HSE12s+SOC run on TiIr in P4/mmm, uniaxial strain ∥ [001]: -1.6% finished: atomic volume = 14.6 Å3/atom [experiment: unstrained TiIr (P4/mmm): volume = 15.21 Å³/atom (diffraction)]
HISS run on TaW3Cu2 in Cmmm, uniaxial strain ∥ [010]: -3% finished: atomic volume = 14.8 Å3/atom